First-principles data

When Fe incorporated on the Co sublattice (Fe_Co) (site 1 of 2) in Co3NiSi8 (Pmmm) (site fraction 1/6) is calculated with PBE, the lattice constant a is 3.789 Å, the lattice constant b is 5.385 Å, the lattice constant c is 7.603 Å, the mean distance from the doped site to its 8 nearest neighbours is 2.314 Å and the change in volume per atom is 0.216 %. We ran PBE on Au substituting for Pb in Ca3PbF8 (P4/mmm) (1 in 4) and found that its lattice constant a is 3.950 Å, its lattice constant c is 11.33 Å, its mean distance from the doped site to its 8 nearest neighbours is 2.456 Å and its change in volume per atom is -1.329 %. We ran LDA on B incorporated on the Si sublattice (B_Si) (site 1 of 2) in ordered Sn0.25Si0.75O2 (C2/m) (site fraction 1/9) and found that its lattice constant a is 8.584 Å, its lattice constant b is 5.627 Å, its lattice constant c is 4.317 Å, its mean distance from the doped site to its 6 nearest neighbours is 1.842 Å and its change in volume per atom is 0.135 %. When Sb incorporated on the S sublattice (Sb_S) in CsCNS (Pnma) (x_Sb = 12.5%) is calculated with r²SCAN, the lattice constant a is 8.103 Å, the lattice constant b is 6.371 Å, the lattice constant c is 8.531 Å, the mean distance from the doped site to its nearest neighbour is 2.077 Å and the change in volume per atom is 3.078 %. In experiments on Ga2O3 (R-3c), a = 4.982, c = 13.439 Å (corundum) and the density is 6.44 g/cm³ (alpha). We ran PBE on alpha-Ga2O3 (R-3c) and found that its lattice constant a is 5.062 Å, its lattice constant c is 13.63 Å, its density is 6.173 g/cm³, its mean distance to the nearest neighbour is 1.953 Å and its shortest distance between two atoms is 1.953 Å. We ran PBE+D3(BJ) on As substituting for Se (site 4 of 7) in Al8Se7S (P3m1) (1 in 28) and found that its lattice constant a is 3.724 Å, its lattice constant c is 32.02 Å, its mean distance from the doped site to its 3 nearest neighbours is 2.396 Å and its change in volume per atom is -0.287 %. We ran PBEsol on As incorporated on the Ge sublattice (As_Ge) in WGeSi (I4mm) (site fraction 1/9) and found that its lattice constant a is 3.257 Å, its lattice constant c is 8.034 Å, its mean distance from the doped site to its 10 nearest neighbours is 2.678 Å and its change in volume per atom is 0.267 %. We ran r²SCAN on Sn incorporated on the Bi sublattice (Sn_Bi) (site 2 of 3) in a sheet of Bi3SbTe6 (site fraction 1/6) and found that its lattice constant a is 4.366 Å, its lattice constant b is 7.556 Å, its height between the outermost atoms is 7.545 Å, its mean distance from the doped site to its 6 nearest neighbours is 3.100 Å and its change in area per atom is -0.475 %. When Pd substituting for Al in B2 ScAl (Pm-3m) (1 in 16) is calculated with r²SCAN, the lattice constant a is 3.370 Å, the mean distance from the doped site to its 8 nearest neighbours is 2.893 Å and the change in volume per atom is -0.009 %. We ran PBEsol on ordered Sc0.5In0.5N (P3m1) and found that its lattice constant a is 3.536 Å, its lattice constant c is 5.460 Å, its density is 5.274 g/cm³, its mean distance to the nearest neighbour is 2.111 Å and its shortest distance between two atoms is 2.094 Å. When Mn incorporated on the Cu sublattice (Mn_Cu) in stannite Cu2ZnGeTe4 (site fraction 1/8) is calculated with r²SCAN, the lattice constant a is 6.073 Å, the lattice constant c is 12.04 Å, the mean distance from the doped site to its 4 nearest neighbours is 2.692 Å and the change in volume per atom is 1.996 %. When ordered Hf0.5Zr0.5O2 (Pc) is calculated with PBEsol, the lattice constant a is 5.104 Å, the lattice constant b is 5.186 Å and the lattice constant c is 5.270 Å. When TaS2 (R3m) is measured, a = 3.32, c = 17.94 Å (3-layer polytype, powder X-ray diffraction). When TaS2 (hexagonal) is measured, the density is 6.86 g/cm³ (298 K). When 3R-TaS2 (R3m) is calculated with PBE+D3(BJ), the lattice constant a is 3.301 Å, the lattice constant c is 17.84 Å, the density is 7.253 g/cm³, the mean distance to the nearest neighbour is 2.468 Å and the mean spacing of the layers is 5.946 Å. When Hf substituting for Zr in Pb2ZrTiO6 (P4mm) (1 in 4) is calculated with PBE, the lattice constant a is 5.677 Å, the lattice constant c is 4.393 Å, the mean distance from the doped site to its 5 nearest neighbours is 2.065 Å and the change in volume per atom is -0.751 %. When ordered In0.75Ga0.25P0.75As0.25 (Cm) is calculated with PBE, the lattice constant a is 13.83 Å, the lattice constant b is 4.170 Å, the lattice constant c is 7.237 Å, the density is 4.702 g/cm³, the mean distance to the nearest neighbour is 2.504 Å and the β of the conventional cell is 99.91 °. We ran r²SCAN on B3PN2 (Cmc21) and found that its lattice constant a is 8.387 Å, its lattice constant b is 4.797 Å and its lattice constant c is 4.590 Å. We ran PBEsol on Pb incorporated on the In sublattice (Pb_In) (site 1 of 2) in InGa2N3 (Cm) (site fraction 1/4) and found that its lattice constant a is 17.24 Å, its lattice constant b is 3.301 Å, its lattice constant c is 5.767 Å, its mean distance from the doped site to its 4 nearest neighbours is 2.228 Å and its change in volume per atom is 2.050 %. We ran PBE on TaTiCN (P4/mmm) and found that its lattice constant a is 3.091 Å and its lattice constant c is 4.381 Å. When Ti incorporated on the Zr sublattice (Ti_Zr) in Hf2ZrCN2 (I4/mmm) (site fraction 1/5) is calculated with PBEsol, the lattice constant a is 3.199 Å, the lattice constant c is 13.70 Å, the mean distance from the doped site to its 6 nearest neighbours is 2.237 Å and the change in volume per atom is -1.389 %. We ran PBEsol on Hg incorporated on the Al sublattice (Hg_Al) in In2AlN3 (P3m1) (site fraction 1/4) and found that its lattice constant a is 3.429 Å, its lattice constant c is 8.395 Å, its mean distance from the doped site to its 4 nearest neighbours is 2.288 Å and its change in volume per atom is 3.501 %. We ran r²SCAN on Zn replacing B in calcite-type GaBO3 (No. 167) (on 1 of 8 sublattice sites) and found that its lattice constant a is 4.636 Å, its lattice constant c is 14.21 Å, its mean distance from the doped site to its 3 nearest neighbours is 1.775 Å and its change in volume per atom is 2.859 %. We ran PBE+D3(BJ) on Br incorporated on the S sublattice (Br_S) (site 2 of 3) in NbMoS3Se (P3m1) (site fraction 1/12) and found that its lattice constant a is 3.262 Å, its lattice constant c is 12.07 Å, its mean distance from the doped site to its 3 nearest neighbours is 2.586 Å and its change in volume per atom is 0.188 %. When Sn2GeSe6 (C2/m) is calculated with r2SCAN+D3(BJ), the lattice constant a is 13.93 Å, the lattice constant b is 3.754 Å, the lattice constant c is 8.978 Å, the density is 5.762 g/cm³, the mean distance to the nearest neighbour is 2.628 Å and the β of the conventional cell is 105.8 °. We ran PBE on a two-dimensional (2D) nanosheet of ZrSnS4 and found that its lattice constant a is 3.682 Å, its lattice constant b is 6.488 Å, its mean distance to the nearest neighbour is 2.574 Å, its height between the outermost atoms is 2.932 Å and its mean distance from Zr to its 6 nearest neighbours is 2.593 Å. When Ge substituting for Ga (site 1 of 2) in In2GaAs3 (P3m1) (1 in 6) is calculated with PBE, the lattice constant a is 4.278 Å, the lattice constant c is 21.02 Å, the mean distance from the doped site to its 4 nearest neighbours is 2.594 Å and the change in volume per atom is 0.508 %. When SiC2 (P-3m1) is calculated with PBEsol, the lattice constant a is 2.913 Å, the lattice constant c is 7.422 Å, the density is 3.173 g/cm³, the mean distance to the nearest neighbour is 1.632 Å and the shortest distance between two atoms is 1.533 Å. As measured, Fe2O3 (α, R-3c) has a density of 5.24 g/cm³ (mineral). When Fe2O3 (R-3c) is calculated with PBEsol, the lattice constant a is 4.698 Å, the lattice constant c is 13.19 Å, the density is 6.312 g/cm³, the mean distance to the nearest neighbour is 1.867 Å and the shortest distance between two atoms is 1.867 Å. When P incorporated on the O sublattice (P_O) in B1 SrO (site fraction 1/16) is calculated with LDA, the lattice constant a is 5.131 Å, the mean distance from the doped site to its 6 nearest neighbours is 2.749 Å and the change in volume per atom is 4.325 %. We ran r²SCAN on Cd substituting for Cu in MgCuP (Pnma) (1 in 8) and found that its lattice constant a is 6.532 Å, its lattice constant b is 3.843 Å, its lattice constant c is 7.300 Å, its mean distance from the doped site to its 4 nearest neighbours is 2.596 Å and its change in volume per atom is 4.360 %. When Zr incorporated on the Hf sublattice (Zr_Hf) in HfWN2 (P-6m2) (x_Zr = 11.1%) is calculated with PBE, the lattice constant a is 2.948 Å, the lattice constant c is 5.920 Å, the mean distance from the doped site to its 6 nearest neighbours is 2.367 Å and the change in volume per atom is 0.178 %. When Ge incorporated on the P sublattice (Ge_P) (site 4 of 4) in GaAl5P4Sb2 (P1) (site fraction 1/8) is calculated with r²SCAN, the lattice constant a is 3.948 Å, the lattice constant b is 6.707 Å, the lattice constant c is 10.76 Å, the mean distance from the doped site to its 4 nearest neighbours is 2.436 Å and the change in volume per atom is 0.645 %. As measured, PbSb2Te4 (R-3m) has a = 4.35, c = 41.712 Å (X-ray diffraction). When PbSb2Te4 (R-3m) is calculated with r2SCAN+rVV10, the lattice constant a is 4.368 Å, the lattice constant c is 42.39 Å, the density is 6.837 g/cm³, the mean distance to the nearest neighbour is 3.090 Å and the mean spacing of the layers is 14.13 Å.